At the AM05 level, TiS2 (P-3m1) (-1.2% uniaxial strain along [1-100]) shows a density of states within about 0.2 eV of the Fermi level of 0.200 states/eV per atom and a mean Fermi velocity of 3.600 10⁵ m/s.
At the r2SCAN level, Zn4SSe2Te (#156) shows a hole mass (harmonic mean over directions) of 0.320 m_e.
According to PBEsol, cadmium zinc oxide (CdZnO2) (#115) (-1.2% biaxial strain parallel to (001)) has a lattice constant a of 3.325 Å, a lattice constant c of 4.996 Å, a density of 6.305 g/cm³, a mean distance to the nearest neighbour of 2.033 Å, a shortest distance from O to its first shell of neighbours of 1.981 Å and a longest distance from O to its first shell of neighbours of 2.187 Å.
According to LDA, tungsten niobium sulfide (WNbS4) (#187) has a volume of 17.7 Å³/atom.
At the PET-MAD-S 1.6+D3(BJ) (machine-learned potential) level, RbH8InN4 (#85) shows a volume of 11.5 Å³/atom.
According to PBE, the Li-Ru-Cd compound LiRuCd2 (#225) (remark: doubtful) has a density of 8.063 g/cm³.
At the r2SCAN level, Ga2NAs (#8) (-0.5% biaxial strain parallel to (001)) shows a volume of 16.4 Å³/atom.
According to HSE06, barium titanium tin oxide (Ba2TiSnO6) (#123) (-0.75% biaxial strain parallel to (001)) has a theoretical band gap of 3.62 eV.
At the PET-OMAD-S (machine-learned potential) level, aluminum gallium phosphide (AlGa3P4) (#8) shows a volume of 20.2 Å³/atom.
At the PET-OMat-S (machine-learned potential) level, TiMo (R-3m) shows a volume of 16.3 Å³/atom.
According to SCAN, BaSrHfNbO6 (#216) (remark: doubtful: it includes the strain energy of another functional's geometry) has an energy of formation of -3.37 eV/atom.
At the PET-OMAD-S (machine-learned potential) level, rocksalt barium monosulfide (-1% strain applied along the [110] axis) (remark: without LO-TO splitting) shows a top optical phonon of 147 cm-1. Experimentally, unstrained BaS (Fm-3m) has a highest zone-centre phonon of 150 cm⁻¹ (infrared reflection TO mode).
At the PBE level, Cd4SSe2Te (#8) (uniaxial [010] strain of -3%, laterally clamped) shows a theoretical smallest direct gap of 0.337 eV.
At the WC level, Si3GeSn2 (Imm2) (+3% uniaxial strain along [010]) shows a theoretical band gap of 0.00 eV.
At the PBEsol level, potassium tantalum niobium oxide (K2TaNbO6) (#123) (strained +3.6% in shear between [100] and [001]) shows a mean distance to the nearest neighbour of 2.147 Å, a shortest distance from Ta to its first shell of neighbours of 1.994 Å and a longest distance from Ta to its first shell of neighbours of 1.997 Å.
According to PBEsol+D3(BJ), gallium mononitride has a volume of 11.3 Å³/atom. When it is measured, the volume is 11.52 Å³/atom (diffraction).